Simulation summary

Task: estimate the PET-MAD-S 1.6+D3(BJ) (machine-learned potential) result for Sc4Se3STe2 in C2 (-2% biaxial strain in the (010) plane).
Answer: mean atomic volume 25.3 Å³ per atom

Task: estimate the PET-OMAD-S+D3(BJ) (machine-learned potential) result for KNa2InCl6 in R-3 (remark: without LO-TO splitting).
Answer: highest phonon wavenumber at q = 0 (without LO–TO splitting) 281 cm⁻¹

Task: estimate the r2SCAN meta-GGA result for Cu2GaAlTe4 in I-42m (on the lattice of Cu2InAlTe4).
Answer: calculated band gap 0.38 eV
In the lab, Cu2GaAlTe4 (alloy, I-42d) shows a band gap of 1.45 eV (nanostructure).

Task: estimate the DFT (PBEsol) result for BaLaZn2Sn2 in P-3m1 (on the lattice of BaSrZn2Sn2).
Answer: intrinsic resistivity at 300 K 102.9 μΩ·cm